Calculated properties

orthorhombic Y2AlGe2 [Immm, #71] by r2SCAN -> volume 21 Å3/atom
ScPtB4 [Pbam] by r2SCAN -> volume 10 Å3/atom
monoclinic Ca2Mg3Pt2Sn [Cm, #8] by r2SCAN -> volume 23 Å3/atom
Nb4Ir5In [P4/mmm] by r2SCAN -> volume 16 Å3/atom
monoclinic YAcW2N6 [C2/c, #15] by r2SCAN -> volume 16 Å3/atom
orthorhombic Ca2CdSb2 [Pnma, #62] by r2SCAN+rVV10 -> volume 29 Å3/atom; vs lab value: volume 29.25 Å³/atom (120 K, diffraction)
monoclinic Cu3Ag2Zn4 [C2/m, #12] by r2SCAN -> volume 14 Å3/atom
orthorhombic Ce2NiCrS5 [Cmc21, #36] by r2SCAN -> volume 20 Å3/atom
NaZnHSe [R-3m] by r2SCAN -> volume 18 Å3/atom
tetragonal Tl2NbOCl5 [I4mm, #107] by r2SCAN+rVV10 -> volume 25 Å3/atom
Y3AgAl2 [P4/mmm] by r2SCAN -> volume 24 Å3/atom
orthorhombic V12RhGe3 [Pmmm, #47] by r2SCAN -> volume 13 Å3/atom
ScPd8 [I4/mmm] by r2SCAN -> volume 15 Å3/atom
orthorhombic cesium nitrate [Pmmn, #59] by r2SCAN -> volume 18 Å3/atom; vs lab value: CsNO3 (P31): volume 18.00 Å³/atom (diffraction)
triclinic lutetium thiophosphate [P-1, #2] by r2SCAN+rVV10 -> volume 23 Å3/atom; vs lab value: LuPS4 (P21/c): volume 22.95 Å³/atom (diffraction)
monoclinic La(SeH)2Cl [P21/m, #11] by r2SCAN -> volume 22 Å3/atom
RbAgScBr5 [C2/c] by r2SCAN+rVV10 -> volume 32 Å3/atom
Nb2Pt9Al [P4/mmm] by r2SCAN -> volume 15 Å3/atom
triclinic C15H18N2O2 [P-1, #2] by r2SCAN+rVV10 -> volume 9 Å3/atom
tetragonal Sc8Mo [I4/mmm, #139] by r2SCAN -> volume 23 Å3/atom
tetragonal ThPaSbN2 [I4mm, #107] by r2SCAN -> volume 20 Å3/atom
monoclinic Ag2PoBr8 [C2/m, #12] by r2SCAN+rVV10 -> volume 33 Å3/atom
Na3Tm2ScS6 [C2/m] by r2SCAN -> volume 21 Å3/atom
rhombohedral K2Sn(NH2)6 [R-3, #148] by r2SCAN -> volume 11 Å3/atom